Simulation summary

We ran DFT-PBEsol on HfMoTi₂N₄ (space group I4̄m2, #119) and found that its frequency of the lowest Γ-point optical mode (negative values denote imaginary frequencies) is -90.57 cm^-1. When PbTiO₃ (space group P4mm, #99) (+1.5% (001) biaxial strain) is calculated with DFT-PBEsol (remark: doubtful), the Voigt–Reuss–Hill shear modulus is 31.25 GPa, the Young's modulus E in the Hill approximation is 84.93 GPa and the Poisson's ratio from the Hill-averaged bulk and shear moduli is 0.359. Experimentally, unstrained PbTiO3 (P4mm) has a Young's modulus of 81 GPa (298 K). Experimentally, unstrained PbTiO3 (perovskite, P4mm) has a Poisson's ratio of 0.2 (ceramic, approximate). When HfNbCSi (space group P4/mmm, #123) is calculated with DFT-PBEsol, the elastic constant C13 is 62.22 GPa, the elastic constant C33 is 465.2 GPa, the elastic constant C44 is 71.61 GPa, the Poisson's ratio from the Hill-averaged bulk and shear moduli is 0.256, the polycrystalline P-wave velocity is 6.044 km s⁻¹ and the S-wave velocity of the polycrystalline material is 3.462 km s⁻¹. When delafossite AgInO2 (space group R-3m) (-1% biaxial strain in the (0001) plane) is calculated with DFT-PBEsol, the atomic volume is 14.4 Å³/atom. When unstrained AgInO2 (R-3m) is measured, the volume is 14.63 Å³/atom (diffraction). When wurtzite BP (8 GPa) is calculated with WC, the orientationally averaged effective hole mass (harmonic average) is 0.370 m₀. When ordered Cd₀.₅Zn₀.₅O (space group P4̄m2, #115) is calculated with DFT-PBEsol, the atomic volume is 13.9 Å³/atom. When HfSiC₂ (space group R3m, #160) is calculated with DFT-PBEsol, the ΔEf is -0.01 eV atom⁻¹. We ran DFT-PBEsol on WTaNb₂C₄ (space group P4/mmm, #123) and found that its ΔEf is -0.44 eV atom⁻¹.